Benchmark for GaCl2 (Pnna)

### Density
| source | value | notes |
|---|---|---|
| r²SCAN+rVV10 | 2.96 g/cm³ | calculated |
| PBEsol | 2.937 g/cm³ | calculated |
| HSE06 | 2.54 g/cm³ | calculated |
| r²SCANh | 2.79 g/cm³ | calculated |
| r2SCAN | 2.81 g/cm³ | calculated |
| HSE06+D3 | 2.86 g/cm³ | calculated |
| experiment | 2.74 g/cm³ | orthorhombic, 298 K |
| experiment | 2.7 g/cm³ | - |

### Formation energy
| source | value | notes |
|---|---|---|
| r2SCAN | -1.173 eV/atom | calculated |
| r²SCAN+rVV10 | -1.228 eV/atom | calculated |
| PBEsol | -1.045 eV/atom | calculated |
| PET-OMat-S (machine-learned potential) | -1.214 eV/atom | calculated |
| HSE06+D3 | -1.219 eV/atom | calculated |
| HSE06 | -1.127 eV/atom | calculated |
| r²SCANh | -1.198 eV/atom | calculated |
| experiment | -168.2 kcal/mol for Ga2Cl4, or -1.216 eV/atom | formation enthalpy |

### Volume
| source | value | notes |
|---|---|---|
| PET-MAD-S 1.6 (machine-learned potential) | 27.78 Å³/atom | calculated |
| PBEsol | 26.5 Å³/atom | calculated |
| HSE06 | 30.66 Å³/atom | calculated |
| PET-OMat-S (machine-learned potential) | 31.66 Å³/atom | calculated |
| r2SCAN | 27.78 Å³/atom | calculated |
| r²SCAN+rVV10 | 26.26 Å³/atom | calculated |
| HSE06+D3 | 27.17 Å³/atom | calculated |
| r²SCANh | 27.9 Å³/atom | calculated |
| experiment | 27.92 Å³/atom | diffraction |